| Formula | Space group | System | Method | Remark | Magnetization M [μB per atom] | experiment |
|---|---|---|---|---|---|---|
| CsCoCl3 | P63/mmc | collinear AFM, moments changing sign from one (0001) plane to the next | AM05 | - | 0.0 | - |
| Fe7Co4Ni3 | P4/mmm | at 16 GPa | GGA-PBE | - | 1.9 | - |
| V2TaNbO8 | C222 | -4.5% biaxial strain in the (001) plane | GGA-PBE | - | 0.3 | - |
| InTiAs2 | P3m1 | - | GGA-PBEsol | - | 0.2 | - |
| FePb2SbO6 | P4/mmm | 4 GPa | r2SCAN meta-GGA | - | 0.5 | - |
| PtNi2 | I4/mmm | - | LDA (VWN) | - | 0.5 | - |
| FeCl2 | C2/m | - | r2SCAN+rVV10 | not the ground state | 0.0 | FeCl2 (R-3m): saturation moment per atom = 1.467 μB (single crystal, in a saturating field, 4.2 K, saturation magnetisation above the metamagnetic transition) |
| VSnTe4 | P3m1 | ferromagnetic | optB88-vdW | - | 0.2 | - |
| Pb2TiMnO6 | P4/mmm | -0.8% [110] uniaxial strain | DFT-LDA | - | 0.3 | - |
| CuCo3 | Cmmm | - | WC | - | 1.2 | - |
| W3CrN4 | C2/m | 10 GPa | HSE06 hybrid DFT | - | 0.0 | - |
| D03 Fe3Ga | - | - | MS2 | - | 1.6 | - |
| VNbSe4 | P-6m2 | +1.6% biaxial strain in the (0001) plane | vdW-DF-cx | - | 0.1 | - |
| Pb2HfRuO6 | P4/mmm | 9 GPa | AM05 | - | 0.1 | - |
| FeAs | P63/mmc | initial symmetry P63/mmc | GGA-PBEsol | - | 0.4 | - |
| MnFePt6 | P4/mmm | - | WC | - | 1.1 | - |